Calculated properties

Task: estimate the PET-OMAD-S (machine-learned potential) result for CaZn2Sb2 [P-3m1].
Answer: volume 24.7 Å3/atom
Measurements on it find a volume of 25.50 Å³/atom (diffraction).